First-principles data

| formula | space group | theory | remark | E_f [eV/atom] | measured |
|---|---|---|---|---|---|
| trigonal SrBi2O6 | P-31m, #162 | LAK | - | -1.44 | - |
| Ba2B10O17 | P-1 | hybrid DFT (HSE06) | it relaxed far from the starting structure | -2.69 | - |
| Heusler Ni2HfAl | Fm-3m, #225 | r2SCAN+rVV10, corrected for spin-orbit coupling | - | -0.64 | formation enthalpy = -232.8 kJ/mol (high-temperature direct synthesis calorimetry) |
| Hf2SnC MAX phase | P63/mmc | r2SCAN+rVV10 | - | -0.87 | - |
| rhombohedral CsIO3 | R3m, #160 | r2SCAN+rVV10, corrected for spin-orbit coupling | - | -1.08 | CsIO3 (phase not stated): formation enthalpy = -525.9 kJ/mol, or -1.09 eV/atom (298 K) |
| monoclinic Tl2SnS3 | C2/m, #12 | rev-vdW-DF2 | - | -0.43 | - |
| orthorhombic Cr3B4 | Immm, #71 | vdW-DF2 | - | -0.28 | formation enthalpy = -281.2 kJ/mol (orthorhombic, 298 K) |
| orthorhombic Sr2Co2O5 | Ima2, #46 | PBE+D3 | - | -1.87 | - |
| A15 Mo3Si | Pm-3n | OFR2 | - | -0.31 | formation enthalpy = -116.3 kJ/mol (cubic, 298 K) |
| perovskite KCoF3 | Pm-3m | vdW-DF-cx | - | -2.23 | - |
| NaIn(TeO3)2 | Pbca | r2SCAN+D4 | - | -1.50 | - |
| rutile-type MnF2 | - | DFT (r2SCAN) | - | -2.89 | formation enthalpy = -190 kcal/mol (298 K) |